DFT results

Compound, Symmetry, Case, Method, Remark, Result, experiment
AuCdCsS2, Cmme, -, SCAN, -, calculated minimum vertical gap between the valence and conduction bands 2.83 eV, -
alpha-niobium dioxide, -, -, LAK, -, incompressibility 218 GPa, bulk modulus 235 GPa
YAl2, Fd-3m, -, rVV10, -, cell parameter a 7.867 Å, a = 7.86 Å (MgCu2 type (C15))
Tl-2212 (Tl-2212), -, -, vdW-DF2, -, volume per atom 16 Å³ per atom, volume 14.52 Å³/atom (diffraction)
EuKPSe4, P21/m, structure relaxed with r2SCAN+rVV10, HISS, -, calculated E_g 2.2 eV, band gap 1.88 eV
sodium chloride, -, -, r2SCAN, -, highest zone-center phonon frequency with LO-TO splitting 260 1/cm; longitudinal-optical (LO) phonon frequency at the Brillouin zone center 260 1/cm, zone-centre LO phonon 260 cm⁻¹ (at 77 or 295 K)
hexagonal La2O3, P-3m1, -, "r2SCANh, Reuss's bound, as under hydrostatic pressure", -, incompressibility 118 GPa, "bulk modulus 113 GPa (powder, high-pressure equation of state)"
rock-salt SmS, Fm-3m, 4f electrons in the valence, PBE, -, volume per atom 25 Å³ per atom, volume 23.15 Å³/atom (diffraction)
GdPd3, Pm-3m, -, vdW-DF3-opt2, -, volume per atom 17 Å³ per atom, volume 16.98 Å³/atom (diffraction)
BaCrO4, Pnma, -, BEEF-vdW, -, calculated minimum vertical gap between the valence and conduction bands 2.91 eV, "band gap 2.63 eV (powder, UV-visible diffuse reflectance)"
B2 nitinol, -, -, r2SCANh, -, elastic stiffness constant C33 236 GPa; elastic stiffness constant C44 107 GPa; elastic stiffness constant C66 107 GPa, C44 40 GPa (B2)
L12 FePd3, -, -, r2SCAN+D4, -, formation energy per atom -0.2 eV atom⁻¹, "formation enthalpy -63.99 kJ/mol, or -0.1658 eV/atom (high-temperature direct synthesis calorimetry)"
RbOs2O6, Fd-3m, -, r2SCAN, -, volume per atom 14 Å³ per atom, "volume 14.37 Å³/atom (300 K, diffraction)"
antimony sulfobromide, Pnma, -, PBEsol, -, formation energy per atom -0.5 eV atom⁻¹, -
CsGdTe3Zn, Cmcm, -, HSEsol, -, volume per atom 36 Å³ per atom, "volume 35.98 Å³/atom (153 K, diffraction)"
cattierite (cobalt disulfide), -, -, vdW-DF2, -, Co spin magnetic moment m_s 0.98 Bohr magnetons, "ordered moment 0.882 μB (pyrite type, single crystal, for Co, 20 K, unpolarised neutron diffraction)"
FeGe2, I4/mcm, -, "PET-OMATPES (a learned potential that was trained on r2SCAN), at its own relaxed structure and not DFT's", -, formation energy per atom 0.1 eV atom⁻¹, -
B1 lithium chloride, -, -, r2SCAN+D4, -, compressional wave velocity v_p 5.69 km s⁻¹; transverse sound speed c_T 3.42 km s⁻¹; θ_D 441 K, "longitudinal speed of sound 5.273 km/s (rock salt, 295 K, Hill average of measured single-crystal constants, ultrasonic pulse), transverse speed of sound 3.052 km/s (rock salt, 295 K, Hill average of measured single-crystal constants, ultrasonic pulse), Debye temperature 422 K"
211 MAX phase vanadium aluminum carbide, -, -, r2SCAN-L, -, cell parameter a 2.889 Å; c lattice constant 13.105 Å, "a = 2.91, c = 13.14 Å (powder, XRD)"
hcp magnesium, P63/mmc, -, r2SCAN, -, volume per atom 23 Å³ per atom, volume 23.24 Å³/atom (diffraction)
HoNiSb, F-43m, -, HSEsol, 4f levels left out, calculated E_g 0.4 eV, band gap 0.15 eV (thermal activation gap)
ClInS4Sb2, C2/m, structure relaxed with r2SCAN+rVV10, HISS, -, calculated E_g 2.5 eV, band gap 1.8 eV (UV-vis diffuse reflectance)
iron monoaluminide, Pm-3m, -, RPBE, -, incompressibility 133 GPa, bulk modulus 152 GPa (B2)
rock-salt yttrium nitride, Fm-3m, structure relaxed at the r²SCAN level, TASK, -, calculated minimum vertical gap between the valence and conduction bands 1.56 eV, "smallest direct gap 1.45 eV (powder, optical absorption edge)"
CeK2O8P2, I41/amd, structure relaxed at the r²SCAN level, DD-RSH-CAM with spin-orbit coupling, -, calculated minimum vertical gap between the valence and conduction bands 6.73 eV, CeK2O8P2 (P21/c): band gap 2.46 eV (optical absorption)
orthoferrite YFeO3, -, -, vdW-DF2, -, cell parameter a 5.750 Å; unit-cell parameter b 7.776 Å; c lattice constant 5.381 Å, "a = 5.603, b = 7.641, c = 5.296 Å (powder XRD, on the paper's own axes)"
C15 TaV2, Fd-3m, -, BEEF-vdW, -, cell parameter a 7.136 Å, a = 7.16 Å (diffraction)
iron(II) bromide, P-3m1, -, RPBE, it relaxed far from the starting structure, Fe spin magnetic moment m_s 3.53 Bohr magnetons, "ordered moment 4.4 μB (hexagonal, for Fe, neutron diffraction)"
cubic silver phosphate, -, -, HSE06+D3, -, formation energy per atom -1.1 eV atom⁻¹, formation enthalpy -988.31 kJ/mol
Bi3O4Cl, C2/c, -, r2SCAN+D4, -, formation energy per atom -1.4 eV atom⁻¹, -
lawrencite (ferrous chloride), -, using the Hubbard-U-corrected r2SCAN-rVV10 structure, "r2SCAN+U+rVV10 with independent particles and r2SCAN+U+rVV10's gap, at long wavelengths", -, optical index n 1.92; Δn 0.0899, "refractive index 1.567 (at 589 nm, 298 K)"
TlAsS2, P21/c, -, optB88-vdW, -, cell parameter a 6.158 Å; unit-cell parameter b 11.508 Å; c lattice constant 12.477 Å; unit-cell angle β 104.89 deg, -